formula & symmetry & system & theory & remark & result & expt. \\
\hline
Y2Mo4O15 & P2_1/c, #14 & - & DFT-r2SCAN & - & lattice parameter a 6.818 Å; b-axis length 9.605 Å; length of lattice vector c 10.587 Å; crystallographic angle β 105.27 degrees & a = 6.811, b = 9.583, c = 10.512 Å (monoclinic, single crystal, 293 K, single-crystal X-ray diffraction, on the paper's own axes) \\
half-Heusler TiCoSb & F-43m, #216 & - & r²SCAN+rVV10 & - & bulk modulus 159 GPa & - \\
LaCoGe3 & I4mm, #107 & - & PBE0 & - & spin magnetic moment of Co 0.00 μ_B & - \\
cassiterite (SnO2) & - & r2SCAN-optimized structure & RPA & - & E_coh 4.68 eV per atom & cohesive energy 4.7372 eV per atom (tetragonal, 0 K) \\
UB4 & P4/mbm, #127 & - & PBE+D3 & - & V/N 10 Å3/atom & volume 9.96 Å³/atom (diffraction) \\
Ti2Ag & I4/mmm & - & HSEsol & - & V/N 17 Å3/atom & - \\
Ce3Pd3Bi4 & I-43d & - & revPBE+D3 & - & spin magnetic moment of Ce 0.00 μ_B & - \\
Mo & - & - & BEEF-vdW & - & C33 456 GPa; C44 103 GPa; C66 103 GPa & C44 109 GPa (bcc, single crystal, 300 K) \\
Mo2BC & Cmcm, #63 & - & DFT-PBE & - & lattice parameter a 3.105 Å; b-axis length 17.490 Å; length of lattice vector c 3.069 Å & - \\
hexagonal ReB2 & P63/mmc & - & optB86b-vdW & - & E_form -0.4 eV per atom & - \\
K3SmGa3B12S12I & P6_322, #182 & - & MS2 & - & lattice parameter a 12.925 Å; length of lattice vector c 9.306 Å & a = 12.921, c = 9.318 Å (293 K, diffraction) \\
Sc3CrO6 & R-3, #148 & - & PBE+D3 & the highest polar mode's & zone-centre transverse optical phonon frequency 616 cm-1 & - \\
cubic Tl2Cd2(SO4)3 & - & - & vdW-DF-cx & - & E_form -1.4 eV per atom & - \\
iridarsenite (IrAs2) & P2_1/c, #14 & - & r²SCAN0 & - & calculated E_g^dir 2.43 eV & - \\
LaNi12B6 & Cmc2_1, #36 & - & HSEsol & - & net spin moment 0.0 μ_B/atom & - \\
1T-PdTe2 & - & - & r²SCAN0 & - & calculated E_g 0.0 eV & band gap 0 eV (a metal, no gap) \\